Calculated properties

According to rSCAN, Cr<sub>3</sub>Re (space group P4/mmm) has a calculated band-gap energy of 0.00 eV.
According to HSE06@PBE, Sn<sub>3</sub>GeO<sub>8</sub> (space group Cmmm) has a calculated band-gap energy of 2.68 eV.
At the HSE03 level, ZnSe (space group P63mc) (on the lattice of ZnS) shows a calculated band-gap energy of 3.09 eV. Measurements on unstrained ZnSe (wurtzite, P63mc) find a band gap of 2.8 eV.
At the PBE level, zinc-blende SiGe (+1% biaxial (001) strain at constant perpendicular cell length) shows a calculated band-gap energy of 0.53 eV. Experimentally, Si0.5Ge0.5 (alloy, amorphous) has an optical gap of 1.43 eV (film, hydrogenated a-Si,Ge:H, about 50 at.% Ge, magnetron sputtered, Tauc plot).
At the mBJ level, InScO<sub>3</sub> (space group R3m) shows a calculated band-gap energy of 4.23 eV.
At the LAK level, KSnI<sub>2</sub>Br (space group Amm2) (at 6 gigapascals) shows a calculated band-gap energy of 0.00 eV.
According to HSE06@PBE, CuAu-I GaAlAs<sub>2</sub> (under uniaxial strain of -1.5% in the [100] direction) has a calculated band-gap energy of 1.74 eV.
According to r2SCAN+SOC, Sc2CuGa8 (space group P4/mmm) has a calculated band-gap energy of 0.00 eV.
At the PBE level, Hf3Sn3N8 (space group R-3m) (+1% biaxial strain in the (11-20) plane) shows a calculated band-gap energy of 0.00 eV.
At the HSE06@PBE level, monoclinic hafnium(IV) oxide (-1% biaxial strain parallel to (001)) shows a calculated band-gap energy of 5.89 eV. In the lab, unstrained HfO2 (monoclinic, P21/c) shows a band gap of 6.0 eV (approximate).
At the LDA level, In<sub>2</sub>Ge<sub>2</sub>O<sub>7</sub> (indium digermanate) (space group Fd-3m) (+1% biaxial strain parallel to (001)) shows a calculated band-gap energy of 1.43 eV. Experimentally, unstrained In2Ge2O7 (C2/m) has a band gap of 4.43 eV.
According to rev-vdW-DF2, RuNiSi<sub>2</sub> (space group P2<sub>1</sub>) (under uniaxial strain of -2% in the [010] direction) has a calculated band-gap energy of 0.00 eV.
At the r2SCAN+rVV10 level, ScYAl2N4 (space group Pm) (on the lattice of ScInAl2N4) shows a calculated band-gap energy of 2.86 eV.
According to PBE, CdTiN<sub>2</sub> (space group R-3m) has a calculated band-gap energy of 0.84 eV.
According to HSE06, LaSc<sub>2</sub>YO<sub>6</sub> (space group R32) has a calculated band-gap energy of 5.61 eV.
According to PBEsol, Zr<sub>2</sub>AgC (space group P6<sub>3</sub>/mmc) (+0.5% biaxial strain parallel to (0001)) has a calculated band-gap energy of 0.00 eV.
According to PBEsol, NiSi (space group Pmmn) (-1.2% uniaxial strain along [010]) has a calculated band-gap energy of 0.00 eV. As measured, unstrained NiSi (Pnma) has a band gap of 0 eV (metallic, no gap).
According to optB88-vdW, PtAgCuAl (space group Pmmm) (under uniaxial strain of +0.5% in the [010] direction) has a calculated band-gap energy of 0.00 eV.
At the LDA level, SiSn<sub>2</sub>GeO<sub>8</sub> (space group Cmm2) shows a calculated band-gap energy of 1.79 eV.
According to PBEsol, TaSi<sub>5</sub>C<sub>6</sub> (space group P3m1) (-1.6% biaxial strain parallel to (11-20)) has a calculated band-gap energy of 0.00 eV.
According to HSE06@PBE, SnSi<sub>4</sub>Ge<sub>5</sub> (space group I-4) (under uniaxial strain of +1% in the [001] direction) has a calculated band-gap energy of 1.00 eV.
At the HSE06 level, Rb<sub>3</sub>Na<sub>2</sub>Br<sub>5</sub> (space group I4/mmm) (+4.5% biaxial (001) strain at constant perpendicular cell length) shows a calculated band-gap energy of 4.79 eV.
At the PBEsol level, SiO2 (space group C2221) (-1.5% biaxial strain in the (100) plane) shows a calculated band-gap energy of 5.64 eV. When unstrained SiO2 (amorphous) is measured, the band gap is 8.8 eV (photoconductivity threshold taken as the gap).
At the PBE level, SnSi<sub>2</sub>O<sub>6</sub> (space group C222) shows a calculated band-gap energy of 3.19 eV.
According to HSEsol, NbVO<sub>5</sub> (space group Cm) (+0.8% biaxial strain parallel to (001)) has a calculated band-gap energy of 2.98 eV.
At the PBE level, Hg<sub>2</sub>Zn<sub>2</sub>S<sub>3</sub>Se (space group Pm) (in the unit cell of Cd<sub>2</sub>Zn<sub>2</sub>S<sub>3</sub>Se) (remark: doubtful: the gap is so narrow that the bands may be crossed or inverted) shows a calculated band-gap energy of 0.08 eV.
At the r2SCAN level, fct CoPt (treated as non-magnetic) shows a calculated band-gap energy of 0.00 eV. Experiment gives CoPt (phase not stated) a band gap of 0 eV (metallic, no gap).
According to MS2, a two-dimensional structure of AgGaSSe has a calculated band-gap energy of 0.00 eV.
At the GW (G₀W₀@PBE) level, wurtzite gallium monophosphide (space group P6<sub>3</sub>mc) (+3% biaxial (0001) strain at constant perpendicular cell length) shows a calculated band-gap energy of 1.40 eV. Measurements on GaP (P63mc) find a band gap of 2.19 eV (nanostructure, film, 10 K, photoluminescence excitation).
At the HSE06 level, InGaP2 (space group P3m1) shows a calculated band-gap energy of 1.30 eV. Experiment gives InGaP2 (alloy, F-43m) a band gap of 1.9 eV (295 K).
At the GW (G₀W₀@PBE) level, HfPtS<sub>2</sub>Se<sub>2</sub> (space group Pm) (+4.5% [010]/[100] shear strain) shows a calculated band-gap energy of 1.04 eV.
According to LDA, MnFeNi<sub>6</sub> (space group Pmm2) has a calculated band-gap energy of 0.00 eV.